Simulation summary

| Formula | Symmetry | System | Theory | Magnetic moment [μB/atom] | experiment |
|---|---|---|---|---|---|
| PdRu₆Sn₄ | P3m1, #156 | at 3 GPa | AM05+SOC | 0.0 | - |
| cubic Laves phase YCo2 | Fd-3m | -1.6% biaxial strain in the (111) plane | PBEsol+SOC | 0.5 | unstrained YCo2 (amorphous): saturation moment per atom = 1.07 μB (per Co atom, extrapolated to 0 K) |
| TiMoReSe₆ | P3m1, #156 | - | r2SCAN+rVV10 | 0.1 | - |
| Fe₅Pt₂PdNi₂ | P4/mmm, #123 | - | BLYP | 1.6 | - |
| MoCo6Ti5 | Cmmm | - | r2SCAN | 0.6 | - |
| V₃FeAl₂C₂ | P3m1, #156 | - | PBEsol | 0.2 | - |
| MnWO4 | P2/c | - | PBEsol+U | 0.8 | - |
| EuZnIn | Imm2, #44 | (001) in-plane biaxial strain of +1.6%, no out-of-plane cell relaxation | r2SCAN | 2.4 | unstrained EuZnIn (alloy, Imma): saturation moment per atom = 2.333 μB (in a saturating field, 5 K, magnetisation) |